arsenic trisulfide (As₂S₃), ultrathin sheet, uniaxial ΔL/L_0 = +1% along the in-plane direction orthogonal to a shortest lattice vector by PBE+D3(BJ) -> electron affinity 3.42 eV
ordered Mg₀.₃₇₅Zn₀.₆₂₅S [Pm], -1% (100) biaxial strain by r²SCAN -> electron effective mass 0.22 m_e
TiHf₂NbO₈ [Cmm2] by SevenNet-l3i5 (machine-learned potential) -> bulk modulus 203 GPa
boron phosphide (BP) [P6̄m2], +2% biaxial (0001) strain at constant perpendicular cell length by LDA -> lowest optical phonon at the zone centre (negative if imaginary) 41.23 cm⁻¹
cubic SrTiO3 [Pm-3m] by PBEsol -> volume 11.8 Å³/atom [measured: volume = 11.91 Å³/atom (diffraction)]
K₂BiNbO₆ [Fm3̄m] by SevenNet-l3i5 (machine-learned potential) -> formation energy -1.75 eV/atom
indium(I) iodide (InI), ultrathin sheet, ε_biax = +0.8% in plane by HSEsol -> electron affinity 2.61 eV
W₂MoO₉ [P4/mmm], 8 GPa by r²SCAN -> change in volume -2.988 %
MoReSe4, sheet, on the lattice of MoReS4 by LDA -> work function 4.44 eV
MnFe2Ni9 [Cmmm], +3% biaxial strain in the (100) plane by PBE -> density of states within about 0.4 eV of the Fermi level 0.812 states/eV per atom, spin polarisation near the Fermi level -38.56 %, largest spin moment on one atom 3.268 μB
K₂TaNbO₆ [P4/mmm] by RPBE -> calculated band gap 1.81 eV [measured: KTa0.5Nb0.5O3 (alloy): band gap = 3.6 eV]
Ga₆P₅As [P4̄m2], uniaxial strain ∥ [100]: -0.5% by GLLB-SC -> hole mass (harmonic mean over directions) 0.228 m_e
InGaS2 [P-6m2], -3% uniaxial strain along [0001] by HSE06@PBE -> calculated smallest direct gap 1.597 eV
Ba2LaAu3O6 [P4/mmm] by PBE (remark: doubtful) -> density of states within about 0.4 eV of the Fermi level 0.132 states/eV per atom
Ba2PbZr3O9 [P4/mmm], at 5 GPa by PBE (remark: doubtful) -> electron effective mass 0.59 m_e
MgAgAs-type hafnium nickel tin, uniaxial strain ∥ [111]: -1.5% by GW (G0W0 from PBEsol) -> calculated smallest direct gap 1.748 eV